When Y5Ti3N8 [R-3m] is calculated with r²SCAN, the density is 5.84 g cm⁻³, the energy above the convex hull of competing phases is 144 meV per atom, the cohesive energy per atom is 6.37 eV/atom and the DOS(E_F) is 0.29 per eV per atom.
We ran derived from the RPA on the spins' coupling (on r²SCAN+U's orbitals) on Cu2I4Mn [I-42m] (remark: too small to rank the orders) and found that its RPA stabilization energy of the lowest antiferro- or ferrimagnetic order over FM is -0.4 meV per magnetic atom.
When thortveitite-type Cd2O7V2 is calculated with r²SCAN, the atomic volume is 14 A^3/atom. Experimentally, Cd2O7V2 (P-1) has a volume of 12.79 Å³/atom (296 K, diffraction).
When CoCsK2O2 [I4/mmm] is calculated with derived from the RPA on the spins' coupling (on r²SCAN+U's orbitals) (remark: too small to rank the orders), the unsigned energy separation between parallel spin alignment and the most energetically favourable other spin arrangement (RPA) is 2.9 meV per magnetic atom.
When CdCrO4(0 1 1) surface [Cmcm] (non-spin-polarized) is calculated with r²SCAN, the surface formation energy is 0.5 J/m^2.
We ran derived from the RPA on the volume (on r²SCAN's orbitals) on BiN2Th2 [I4/mmm] and found that its RPA partial density of Th is 6.69 g cm⁻³.
When F6SnZn [R-3] is calculated with r²SCAN+rVV10, the bulk elastic modulus is 37 GPa.
When AuCrO4 [P-1] is calculated with r²SCAN+U, the formation energy per atom is -1.0 eV/atom.
When N-melilite (N4O3Si3Y2) is calculated with r²SCAN, the atomic volume is 12 A^3/atom.
When As4Cd3K2Sn [Cm] is calculated with r²SCAN+rVV10, the net spin moment is 0.0 μ_B/atom.
We ran r²SCAN on BBaCuGdO5(1 0 0) surface [P4bm] and found that its surface formation energy is 1.1 J/m^2.
When O7Sc2V2 [C2/m] is calculated with r²SCAN+U, the atomic volume is 13 A^3/atom.
When Ba4Cu6Nd2O13 [Pmmm] is calculated with r²SCAN, the bulk elastic modulus is 108 GPa.
We ran r²SCAN+U on BiCo3O8 [P41] and found that its formation energy per atom is -0.9 eV/atom.
When DySe2Tl [R-3m] is calculated with HSE, the density is 7.48 g cm⁻³ and the energy above the convex hull of competing phases is -41 meV per atom. In experiments on DySe2Tl (R-3m), the density is 7.44 g/cm³ (α-NaFeO2 type, X-ray).
We ran r²SCAN on CoEuGe3(2 1 3) surface [I4mm] and found that its surface formation energy is 1.1 J/m^2.
We ran r²SCAN on D022 Pd3Ta(1 1 4) surface [I4/mmm] and found that its vacuum work function is 4.5 eV.
We ran r²SCAN on Ag2SiSe3 [P21/c] and found that its bulk elastic modulus is 36 GPa.
We ran r²SCAN on Al2O3(21-31) surface [R-3] and found that its ionization potential (IP) is 6.2 eV.
When BaF7GaMn [C2/c] is calculated with PBEsol+DMFT at 600 K, the magnetic-ion contribution to the states at the poorer edge of that gap is 1 %.
We ran DFT-LDA on A15 IrMo3(3 1 0) surface and found that its surface formation energy is 3.3 J/m^2.
When Fe3Al3Si2 [P-1] is calculated with r²SCAN, the maximum atomic magnetic moment μ_max is 1.63 Bohr magnetons, the magnetization is 0.00 T, the Fermi-level spin polarization magnitude is 0.00 % and the ferromagnetic stabilization energy relative to the lowest competing magnetic order is -19 meV per magnetic atom.
We ran r²SCAN (on a learned potential's structures, which DFT didn't relax again where its forces were small, with any size correction from that potential's own relaxations) on Be2SSe [P-4m2] (ion: S, by: vacancy, directions: 1) and found that its E_m(V_S) along the lowest-barrier path is 2.37 eV.
We ran HSE on ZnAl2Te4 [I-4] and found that its computed minimum direct band gap is 2.57 eV.
We ran r²SCAN+rVV10 on Ag2S3Si [P21/c] and found that its shear modulus G is 15 GPa and its tensile modulus is 40 GPa.
We ran r²SCAN on the (130) surface of Fe4O5 [Cmcm] and found that its surface formation energy is 1.0 J/m^2.
We ran r²SCAN+rVV10 on Au2BrI3(1 0 1) surface [P-1] (remark: perhaps lowered by a distortion) and found that its surface formation energy is 0.2 J/m^2.
We ran HSE06 with spin-orbit coupling on AlCdCuS3 [C2221] and found that its offset of the lowest direct bandgap above the fundamental bandgap (HSE06 hybrid functional with spin–orbit interaction) is 0.01 eV and its spin–orbit lowering of the HSE06 gap E_g is 0.01 eV.
When BiC3Ti4 [R-3m] is calculated with r²SCAN, the formation energy per atom is -0.8 eV/atom.
When MgSnP2 [I-42d] is calculated with r²SCAN, the atomic volume is 25 A^3/atom.
When Ag2MgSe4Si [I-42m] is calculated with r²SCAN+rVV10, the density is 4.89 g cm⁻³, the energy above the convex hull of competing phases is 54 meV per atom and the cohesive energy per atom is 3.54 eV/atom.
When CaO2Y2 [I4/mmm] is calculated with r²SCAN, the net spin moment is 0.0 μ_B/atom.